{"compound": "ordered MnP0.25As0.75", "space_group": "Pm, no. 6", "system": "titanium substituting for manganese (site 2 of 4), 1 in 16", "method": "GGA-PBEsol", "lattice constant a [Å]": 5.374, "lattice constant b [Å]": 3.288, "lattice constant c [Å]": 5.963, "mean distance from the doped site to its 10 nearest neighbours [Å]": 2.594, "change in volume per atom [%]": 1.120}
{"compound": "VCoAs", "space_group": "Pnma, no. 62", "system": "(001) face, 13.7 Å film", "method": "GGA-PBEsol", "remark": "doubtful", "work function [eV]": 4.3}
{"compound": "Ir5Al", "space_group": "Cmmm", "method": "vdW-DF3-opt1", "density of states within about 0.4 eV of the Fermi level [states/eV per atom]": 0.881}
{"compound": "half-Heusler LiZnAs", "lab value": "band gap 1.51 eV", "method": "HISS+SOC", "calculated band gap [eV]": 1.8}
{"compound": "CuGeO3", "system": "chromium substituting for copper in a sheet, 1 in 6", "method": "GGA-PBEsol", "remark": "doubtful: differences from other cells or methods may come from unequal k-meshes, smearings or other settings", "largest spin moment on one atom [μB]": 2.466}
{"compound": "NbPd2", "space_group": "I4/mmm, no. 139", "system": "(110) face, 9.4 Å film", "method": "SevenNet-l3i5 (machine-learned potential)", "surface energy [J/m2]": 1.3}
{"compound": "Ni3Ga2Al", "space_group": "P4/mmm, no. 123", "system": "(110) face, 8.1 Å film", "method": "HSE12", "remark": "doubtful: it includes the strain energy of another functional's geometry", "surface energy [J/m2]": 1.5}
{"compound": "Zr2PtGe", "space_group": "P21/m, no. 11", "method": "r2SCAN meta-GGA", "volume [Å³/atom]": 19}
{"compound": "MgScAg10", "space_group": "Imm2, no. 44", "method": "BLYP", "remark": "doubtful: it includes the strain energy of another functional's geometry", "energy of mixing from ScAg5 and MgAg5 in the P-62m structure [meV/atom]": 8.137}
{"compound": "Sr2AlO3H", "space_group": "I4mm, no. 107", "system": "neutral strontium vacancy (next to 4 H and 5 O), 35-atom cell", "method": "SCAN0", "calculated gap between filled and empty levels [eV]": 0.000, "net spin moment of the cell [μB]": 1.996, "largest spin moment on one atom [μB]": 0.298}
{"compound": "ordered In0.2Ga0.8As0.4Sb0.6", "space_group": "F222, no. 22", "system": "germanium substituting for gallium (site 2 of 2), 1 in 12", "method": "r2SCAN meta-GGA", "substitution energy [eV]": 1.2}
{"compound": "BaUTe4", "space_group": "C2/m", "system": "(110) surface, 11.1 Å film", "method": "PBEsol+D3(BJ)-ATM", "net moment [μB/atom]": 0.3}
{"compound": "MgScIr2Ga2", "space_group": "P-3m1, no. 164", "system": "(11-20) face, 6.5 Å film", "method": "HSE12", "work function [eV]": 4.4}
{"compound": "TiSe2", "space_group": "R-3m, no. 166", "system": "two-dimensional (2D) nanosheet, 1 layer", "lab value": "TiSe2 (normal phase, 2 trilayers, P-3m1): band gap 0.05 eV (few layers, film, 2 layers, 300 K, ARPES lineshape fitting)", "method": "HISS+SOC", "remark": "doubtful", "calculated band gap [eV]": 0.2}
{"compound": "Ru4PdSi5", "space_group": "P4/mmm, no. 123", "system": "(101) face, 11.4 Å film", "method": "GGA-PBEsol", "calculated band gap [eV]": 0.0}
{"compound": "Al4Se3S2", "space_group": "C2/m, no. 12", "method": "HSE06 hybrid DFT", "remark": "doubtful: it includes the strain energy of another functional's geometry", "energy of formation [eV/atom]": -0.8}
{"compound": "SrZn2Sn2", "space_group": "P21/m", "system": "(010) surface, 4.5 Å film", "method": "r2SCAN meta-GGA", "remark": "doubtful", "density of states within about 0.2 eV of the Fermi level [states/eV per atom]": 0.210}
{"compound": "NaF3", "space_group": "R-3m", "method": "HSE12", "calculated band gap [eV]": 4.9}
{"compound": "TaW4Mo4", "space_group": "I4/mmm, no. 139", "system": "(100) face, 14.2 Å film", "method": "r2SCAN meta-GGA", "mean distance to the nearest neighbour [Å]": 2.676, "distance between the film's outermost nuclei [Å]": 12.55, "shortest distance between two atoms [Å]": 2.536}
{"compound": "V3B2", "space_group": "P4/mbm, no. 127", "system": "indium substituting for vanadium (6-fold site), 1 in 18", "method": "HSE06 hybrid DFT", "substitution energy [eV]": 5.4}
{"compound": "Sb2SeTe2", "space_group": "Pnma", "system": "Br substituting for Se, 1 in 8", "lab value": "undoped Sb2SeTe2 (alloy, R-3m): band gap 0.24 eV (300 K, infrared transmission)", "method": "r2SCAN meta-GGA", "calculated widest gap near the Fermi level [eV]": 0.260, "calculated gap between filled and empty levels [eV]": 0.000}
{"compound": "ordered BeSe0.5Te0.5", "space_group": "I-42d, no. 122", "system": "(110) face, 9.5 Å film", "method": "HSE03", "remark": "doubtful: it includes the strain energy of another functional's geometry", "surface energy [J/m2]": 0.5}
{"compound": "NbRu2Cu", "space_group": "P4/mmm, no. 123", "system": "iron substituting for ruthenium, 1 in 16", "method": "PET-OMat-S (machine-learned potential)", "substitution energy [eV]": 0.1}
{"compound": "MgZn7S5Se3", "space_group": "P3m1", "system": "neutral Zn vacancy (site 3 of 7), 48-atom cell, from the pure elements", "method": "r2SCAN meta-GGA", "defect formation energy [eV]": 4.5}